Calculated properties

We ran revPBE on famatinite Cu3SbS4 [I-42m] and found that its volume per atom is 21 Å3/atom. Experiment gives it a volume of 19.49 Å³/atom (diffraction). When B2 ScRu [Pm-3m] is calculated with GGA-PBEsol, the volume per atom is 16 Å3/atom. In experiments on ScRu (Pm-3m), the volume is 16.43 Å³/atom (diffraction). We ran DFT-LDA on B1 TaC and found that its volume per atom is 11 Å3/atom. When TaC (Fm-3m) is measured, the volume is 11.04 Å³/atom (diffraction). When NaCl-type CsF is calculated with PET-OMAD-S (machine-learned potential), the volume per atom is 26 Å3/atom. As measured, it has a volume of 27.11 Å³/atom (diffraction). We ran rigid-ion Morse (force field) on MgZnAl4O8 [F-43m] and found that its volume per atom is 9 Å3/atom. We ran PBEsol+D3 on β-AgI and found that its volume per atom is 32 Å3/atom. In experiments on AgI (P63mc), the volume is 34.03 Å³/atom (diffraction). When Mg3NF3 [Pm-3m] is calculated with GGA-PBE, the volume per atom is 11 Å3/atom. In experiments on it, the volume is 10.71 Å³/atom (diffraction). When NaAlGe [P4/nmm] is calculated with r²SCAN, the volume per atom is 21 Å3/atom. Measurements on it find a volume of 21.46 Å³/atom (diffraction). When bct In (+1% uniaxial strain along [100]) is calculated with PET-OMAD-S (machine-learned potential), the volume per atom is 26 Å3/atom. Measurements on unstrained In (I4/mmm) find a volume of 25.49 Å³/atom (diffraction). When rock-salt HfC is calculated with GGA-PBEsol, the volume per atom is 12 Å3/atom. When Ti2AlN [P63/mmc] (+2.4% biaxial strain in the (0001) plane) is calculated with r²SCAN, the volume per atom is 14 Å3/atom. When ordered Ga0.5Al0.5N [R-3m] (+1.6% uniaxial strain along [0001]) is calculated with GGA-PBE, the volume per atom is 9 Å3/atom.